First-principles data

Rb4WS4 in P-43m was studied in DFT (LDA) (remark: doubtful: it includes the strain energy of another functional's geometry), where its formation enthalpy equals -0.86 eV atom⁻¹. LiPb2ReO6 in Fm-3m, no. 225 was studied in DFT-PBEsol, where its formation enthalpy equals -1.55 eV atom⁻¹. CoNiSi4 in R-3m, no. 166 was studied in r²SCAN+rVV10 (remark: doubtful: it includes the strain energy of another functional's geometry), where its formation enthalpy equals -0.44 eV atom⁻¹. Within DFT-PBE, Cd3Zn3C2S2 in Cmm2, no. 35 is found to have a formation enthalpy of 0.32 eV atom⁻¹. Li3Fe2SnO6 in P-1, no. 2 was studied in PBE+U, where its formation enthalpy equals -1.98 eV atom⁻¹. Sr2BiNbO6 in P4/mmm was studied in LAK (remark: doubtful: it includes the strain energy of another functional's geometry), where its formation enthalpy equals -2.47 eV atom⁻¹. Pb2TiSnO6 in Pmm2 was studied in DFT-PBEsol, where its formation enthalpy equals -1.94 eV atom⁻¹. KCaLuH6 in P-6m2, no. 187 was studied in SevenNet-0 (machine-learned potential), where its formation enthalpy equals -0.39 eV atom⁻¹. Within PET-OMat-S (machine-learned potential), Zr2Mo5CrN8 in P2/m, no. 10 is found to have a formation enthalpy of -0.68 eV atom⁻¹. GeSi3C3Sn in P3m1 was studied in DFT (LDA) (remark: doubtful: it includes the strain energy of another functional's geometry), where its formation enthalpy equals 0.04 eV atom⁻¹. WCo3PtNi3 in P-4m2, no. 115 was studied in DFT (LDA) (remark: doubtful: it includes the strain energy of another functional's geometry), where its formation enthalpy equals -0.06 eV atom⁻¹. Cd2SbVAs4 in Pmm2 was studied in DFT-PBEsol, where its formation enthalpy equals 0.10 eV atom⁻¹. TiCSi2O8 in C2 was studied in MACE-MPA-0 (machine-learned potential), where its formation enthalpy equals -2.44 eV atom⁻¹. BaSc2HfO6 in P4/mmm was studied in DFT (r2SCAN) (remark: doubtful: it includes the strain energy of another functional's geometry), where its formation enthalpy equals -3.16 eV atom⁻¹. Within PET-OMat-S (machine-learned potential), Fe3Co2Pd in Cmmm, no. 65 is found to have a formation enthalpy of 0.03 eV atom⁻¹. Within DFT (r2SCAN), xenotime-type scandium orthoarsenate (remark: doubtful: it includes the strain energy of another functional's geometry) is found to have a formation enthalpy of -2.50 eV atom⁻¹. La5Mn3In2 in I2_13, no. 199 was studied in DFT-PBE, where its formation enthalpy equals 0.02 eV atom⁻¹. CrCo3Ge2O8 in Imma, no. 74 was studied in PBE+U, where its formation enthalpy equals -1.72 eV atom⁻¹. Ga3As2Sb in P2/m was studied in MACE-MPA-0 (machine-learned potential), where its formation enthalpy equals -0.01 eV atom⁻¹. Ag3NbS4 in P-43m, no. 215 was studied in PET-MAD-S 1.6 (machine-learned potential), where its formation enthalpy equals -0.58 eV atom⁻¹. When NaSb (P21/c) is measured, the formation enthalpy is -64 kJ/mol, or -0.33 eV/atom (298 K, thermochemical tables). NaSb in Fm-3m was studied in MS2 (remark: doubtful: it includes the strain energy of another functional's geometry), where its formation enthalpy equals 0.31 eV atom⁻¹. Within PBE+D3(BJ), tantalum(IV) telluride (TaTe2) in Pa-3, no. 205 is found to have a formation enthalpy of 0.07 eV atom⁻¹. PbSiC2 in Pmm2 was studied in rev-vdW-DF2, where its formation enthalpy equals 0.84 eV atom⁻¹. TiVO3 in R3c, no. 161 was studied in DFT (LDA) (remark: not the ground state), where its formation enthalpy equals -2.96 eV atom⁻¹. Within DFT (LDA), Sc3YIn2Al3N9 in P31m (remark: doubtful: it includes the strain energy of another functional's geometry) is found to have a formation enthalpy of -1.49 eV atom⁻¹. NiCuSn2 in P3m1 was studied in DFT-PBE, where its formation enthalpy equals -0.14 eV atom⁻¹. Within rSCAN, In3GaP3Sb in Pmm2, no. 25 (remark: doubtful: it includes the strain energy of another functional's geometry) is found to have a formation enthalpy of -0.31 eV atom⁻¹. As measured, WO3 (Pm-3m) has a formation enthalpy of -843 kJ/mol (ReO3 type). Within DFT-PBE, tungstia (WO3) in Pm-3m, no. 221 is found to have a formation enthalpy of -2.13 eV atom⁻¹. Within PBE+U, KNiFeF6 in C2/c, no. 15 is found to have a formation enthalpy of -2.67 eV atom⁻¹. Within DFT-PBEsol, Mg2GaAl3O8 in Cm is found to have a formation enthalpy of -2.71 eV atom⁻¹. Ti3Co3Ge2Si in P-6, no. 174 was studied in DFT (LDA) (remark: doubtful: it includes the strain energy of another functional's geometry), where its formation enthalpy equals -0.76 eV atom⁻¹. Pb2SrZr3O9 in P4/mmm was studied in DFT-PBE, where its formation enthalpy equals -2.70 eV atom⁻¹.